Calculations on Sr2LaCoO5 [Pna21] with HSE06 yield a net magnetization of 0.00 μB/atom.
With r2SCAN+U+rVV10, we obtain for NiW<sub>2</sub>O<sub>7</sub> [C2/m, monoclinic] a net magnetization of 0.00 μB/atom.
Calculations on ScAs<sub>3</sub>S<sub>6</sub> [P-1, triclinic] with r2SCAN+rVV10 yield a net magnetization of 0.00 μB/atom.
With r2SCAN, we obtain for Co2HfAl [Fm-3m] a net magnetization of 0.00 μB/atom. In the lab, Co2HfAl (Fm-3m) shows a saturation moment per atom of 0.205 μB.
Calculations on Rb<sub>2</sub>CdOF<sub>2</sub> [Immm, orthorhombic] with r2SCAN+rVV10 yield a net magnetization of 0.00 μB/atom.
With r2SCAN, we obtain for MnAlSi [I4mm, tetragonal] (remark: the magnetic order is undecided) a net magnetization of 0.00 μB/atom.
Calculations on BaSrHf2N4 [P4mm] with r2SCAN yield a net magnetization of 0.00 μB/atom.
Calculations on Li2Hf2RhPtAlSn [R3m] with r2SCAN yield a net magnetization of 0.00 μB/atom.
With r2SCAN, we obtain for Ti4Co6Rh2In3Ge [R-3m] (remark: the magnetic order is undecided) a net magnetization of 0.00 μB/atom.
Calculations on Pt2IrO6 [P-3m1] with r2SCAN (remark: the magnetic order is undecided) yield a net magnetization of 0.04 μB/atom.
Calculations on CoNi<sub>2</sub>Zn<sub>2</sub>P<sub>2</sub>S<sub>2</sub> [P3m1, trigonal] with r2SCAN+rVV10 (remark: the magnetic order is undecided) yield a net magnetization of 0.00 μB/atom.
Calculations on In<sub>2</sub>Sn<sub>2</sub>O<sub>5</sub> [P2<sub>1</sub>/c, monoclinic] with r2SCAN+rVV10 yield a net magnetization of 0.00 μB/atom.